NiAs-type IrSn (P63/mmc): calculated and measured properties

Volume. Calculations give 19.42 Å³/atom with PET-MAD-S 1.6 (machine-learned potential), 19.15 Å³/atom with SG4, 19.41 Å³/atom with r2SCAN, 20.01 Å³/atom with CHGNet 0.3.0 (machine-learned potential), 19.13 Å³/atom with AM05, 20.06 Å³/atom with revPBE, 19.2 Å³/atom with PBEsol, 19.27 Å³/atom with r²SCAN+rVV10, 20.28 Å³/atom with GAM, 20.2 Å³/atom with LAK, 19.21 Å³/atom with HSE06, 18.84 Å³/atom with SCAN+rVV10, 18.75 Å³/atom with LDA and 19.92 Å³/atom with PBE. Measurements give 19.05 Å³/atom (diffraction).

Lattice constant c. Calculations give 5.647 Å with PBE, 5.595 Å with PBEsol and 5.636 Å with r2SCAN. Experiment gives 5.56 Å (NiAs type), 5.567 Å (NiAs type) and 5.57 Å (NiAs type (B8)).

Lattice constant a. Calculations give 3.982 Å with PBEsol, 3.992 Å with r2SCAN and 4.026 Å with PBE. Measurements give 3.988 Å (NiAs type, 298 K), 3.98 Å (NiAs type) and 3.99 Å (NiAs type (B8)).